Simulation summary

Crystal & Space group & Case & Functional & Result & lab value \\
\hline
Cl1 S1 Ti1 & Pmmn & - & r2SCAN+rVV10 & spin polarisation of the current, negative for the minority spin 0.00 %; root-mean-square Fermi velocity 2.55 10⁵ m/s; lowest plasma frequency of any direction 0.25 eV; resistivity times mean free path 46.1 10⁻¹⁶ Ω m²; resistivity times mean free path, along the best axis 18.3 10⁻¹⁶ Ω m²; plasma frequency along a 2.76 eV & - \\
Cd4Te3S & P-4m2 & - & r2SCAN+rVV10 & volume 32 Å³/atom & - \\
N2 Y1 Zr1 & R$\bar{3}$m & - & DFT-r2SCAN & resistivity at 300 K of a square wire 8 nm wide in r2SCAN, with any correction for spin-orbit coupling 28.5 μΩ cm; Drude lifetime of the electrons at 300 K in r2SCAN, with any correction for spin-orbit coupling 9.4 fs; phonon-limited resistivity at 77 K by Ziman's formula in r2SCAN, with any correction for spin-orbit coupling 0.82 μΩ cm; plasma energy in r2SCAN, with any correction for spin-orbit coupling 6.16 eV; rise of the phonon-limited resistivity with temperature at 300 K in r2SCAN, with any correction for spin-orbit coupling 0.468 % per K; ratio of the highest to the lowest resistivity by direction in r2SCAN, with any correction for spin-orbit coupling 1.12 & - \\
Mg1 Nd5 & R32 & - & r2SCAN+rVV10 & shear modulus 18 GPa; Young's modulus 46 GPa & - \\
beta-MgMoO$_4$ & C2/m & - & DFT-HSE06 & volume 13 Å³/atom & volume 13.23 Å³/atom (293 K, diffraction) \\
Mo3 N2 & R$\bar{3}$m & - & DFT-r2SCAN & volume 11 Å³/atom & - \\
Ag1 In5 S4 Se4 & P$\bar{4}$2m & - & DD-r2SCANH with spin-orbit coupling & calculated band gap 1.5 eV & - \\
Mg6SiO8 & Fm-3m & - & DFT-r2SCAN & electronic permittivity 2.87; lowest optical vibration at Γ 221 cm⁻¹; highest vibration at Γ, with the longitudinal shift 806 cm⁻¹; mean frequency of the polar vibrations 426 cm⁻¹ & - \\
Bi1 Li1 Sn1 Te3 & P3m1 & - & r2SCAN+rVV10 & calculated band gap 0.7 eV & - \\
Fe3Ge2 & P-6m2 & (0001) surface & DFT-r2SCAN & surface energy 1.5 J/m2 & - \\
Bi2 Ca1 Mg2 & P$\bar{3}$m1 & temperature: 300 & Boltzmann equation in PBEsol & mean lattice thermal conductivity at 300 K by the Boltzmann equation in PBEsol 3.93 W/(m K); lattice thermal conductivity in its worst direction at 300 K by the Boltzmann equation in PBEsol 3.81 W/(m K); ratio of the best direction's lattice thermal conductivity to the worst's at 300 K by the Boltzmann equation in PBEsol 1.09; mean width of the phonons, as a share of their frequency, at 300 K by the Boltzmann equation in PBEsol 1.72 %; share of the lattice thermal conductivity that is tunnelling between modes at 300 K by the Boltzmann equation in PBEsol 1.52 % & thermal conductivity 2.91 W/(m K) (polycrystal, 295 K, less the electrons' part, measured total less Wiedemann-Franz electronic part) \\
face-centered cubic Au & - & (110) facet & DFT-r2SCAN & work function 5.0 eV & work function 5.39 eV (fcc, (2x1) missing-row reconstructed surface, (110) face, Kelvin probe force microscopy) \\